DFT results

In4GaP5 (space group R3m, no. 160) / revTPSS (remark: doubtful: it includes the strain energy of another functional's geometry) / formation energy: -0.18 eV/atom
CaLaCoGa (space group F-43m, no. 216) / PBEsol+SOC (remark: not the ground state) / magnetic moment: 0.25 μB per atom
Hg4SSeTe2 (space group P3m1, no. 156) / PET-MAD-S 1.6 (machine-learned potential) (remark: without LO-TO splitting) / highest optical phonon frequency at Γ: 231 cm^-1
zirconium(IV) telluride (space group Fd-3m, no. 227), lattice fixed to that of TiTe2 / DFT (PBEsol) (remark: without LO-TO splitting) / highest optical phonon frequency at Γ: 229 cm^-1
InGaS3 (space group Cmc21, no. 36) / BEEF-vdW / volume: 24.2 Å³/atom
La3SeS2 (space group P-3m1, no. 164) / PET-OMAD-S (machine-learned potential) (remark: without LO-TO splitting) / highest optical phonon frequency at Γ: 238 cm^-1
silicon(IV) selenide (space group C2/c, no. 15) / SCAN0 / calculated Eg: 3.61 eV; vs expt.: SiSe2 (phase not stated): band gap = 2.4 eV
carbon diselenide (space group C2221, no. 20) / DFT (PBEsol) / lowest zone-centre optic mode frequency (negative when imaginary): -56.15 cm^-1
Cd5SSe3Te (space group I4mm, no. 107) / DFT (PBEsol) / lowest zone-centre optic mode frequency (negative when imaginary): 26.70 cm^-1
SrRuTeO6 (space group P312, no. 149), -1.6% uniaxial strain parallel to [0001] / BEEF-vdW / magnetic moment: 0.22 μB per atom
TiNb2C2 (space group Immm) / DFT (PBEsol) / volume: 12.6 Å³/atom
Zn3Cd2In2S8 (space group F222, no. 22), biaxial ε∥ = -1.2%, (001) plane / DFT (r2SCAN) / lowest zone-centre optic mode frequency (negative when imaginary): 40.83 cm^-1
K2MgZrS4 (space group P2/m) / DFT (r2SCAN) (remark: without LO-TO splitting) / highest optical phonon frequency at Γ: 326 cm^-1
Zr2SiN (space group R-3m, no. 166) / r2SCAN+rVV10 (remark: doubtful: it includes the strain energy of another functional's geometry) / formation energy: -1.22 eV/atom
SrLaSi2 (space group Pmc21) / hybrid DFT (HSE06) (remark: doubtful: the k-mesh, or the interpolation on it, may be too coarse) / near-Fermi-level density of states (DOS, window half-width ≈ 0.2 eV): 0.672 states/eV per atom
Ca3AlGa2Si2NbO14 (space group C2, no. 5), -0.5% uniaxial strain parallel to [100] / DFT (r2SCAN) (remark: without LO-TO splitting) / highest optical phonon frequency at Γ: 998 cm^-1
C2H6Zn (space group P21/c, no. 14), under 0.5 GPa / rVV10 (remark: without LO-TO splitting) / highest optical phonon frequency at Γ: 3035 cm^-1
HgMoO4 (space group C2/c), +2.4% biaxial strain in the (100) plane, other dimensions held / DD-RSH-CAM / calculated Eg: 4.61 eV
beryllium telluride (space group P42/mnm, no. 136), +1% uniaxial strain parallel to [110] / DFT (PBEsol) (remark: without LO-TO splitting) / highest optical phonon frequency at Γ: 509 cm^-1; vs expt.: BeTe (F-43m): highest zone-centre phonon = 461 cm⁻¹ (film, Raman scattering)
Sc3As2S (space group P-3m1, no. 164), biaxial ε∥ = +2.4%, (0001) plane / DFT (PBEsol) (remark: without LO-TO splitting) / highest optical phonon frequency at Γ: 287 cm^-1
La2NiZn (space group Amm2, no. 38), under 3 GPa / DFT (PBEsol) (remark: without LO-TO splitting) / highest optical phonon frequency at Γ: 198 cm^-1
Y2VAu3 (space group R-3m, no. 166) / HSE12s / volume: 21.2 Å³/atom
ScZn2SbO6 (space group R3, no. 146), +2.4% uniaxial strain parallel to [0001] / DFT (r2SCAN) / lattice constant a: 5.199 angstrom / lattice parameter c: 14.38 angstrom / D_calc: 5.825 g cm⁻³ / ⟨dNN⟩: 1.994 angstrom / min. Sc–1NN distance: 2.070 angstrom / longest Sc bond length in the first coordination shell: 2.174 angstrom
BaSrI4 (space group R-3m, no. 166) / DFT (r2SCAN) / volume: 45.6 Å³/atom
WZrS2Se2 (space group P3m1, no. 156), biaxial ε∥ = -0.8%, (0001) plane / HSE12s / near-Fermi-level density of states (DOS, window half-width ≈ 0.2 eV): 0.191 states/eV per atom
CaRh2GeP (space group I4mm, no. 107) / BEEF-vdW / near-Fermi-level density of states (DOS, window half-width ≈ 0.2 eV): 0.574 states/eV per atom
WPtCu (space group P4/nmm, no. 129), biaxial ε∥ = +2%, (110) plane / DFT (PBEsol) / volume: 14.2 Å³/atom
Fr5CuO2Te (space group P4/mmm, no. 123) / DFT (r2SCAN) / D_calc: 6.133 g cm⁻³ / ⟨dNN⟩: 2.757 angstrom / lattice constant a: 6.116 angstrom / lattice parameter c: 9.687 angstrom / average distance from the Te site to its 12 nearest neighbors: 4.149 angstrom
Ca2CN2O (space group R-3m, no. 166) / DFT (r2SCAN) / volume: 14.1 Å³/atom
HgCd4Se5 (space group I-4, no. 82) / DFT (r2SCAN) / harmonic average of the effective mass of holes over crystal directions: 0.173 m0
Fe3O4 (space group Fd-3m), at 5 GPa / DFT (PBEsol) / lattice constant a: 7.992 angstrom / D_calc: 6.025 g cm⁻³ / ⟨dNN⟩: 1.894 angstrom; vs expt.: Fe3O4 (inverse spinel, Fd-3m) at ambient pressure: density = 5.2 g/cm³; Fe3O4 (magnetite (spinel), Fd-3m) at ambient pressure: a = 8.395 Å (296 K, X-ray diffraction)
titanium(IV) carbide (space group P6/mmm, no. 191), lattice fixed to that of TiO / DFT (LDA) / near-Fermi-level density of states (DOS, window half-width ≈ 0.2 eV): 0.665 states/eV per atom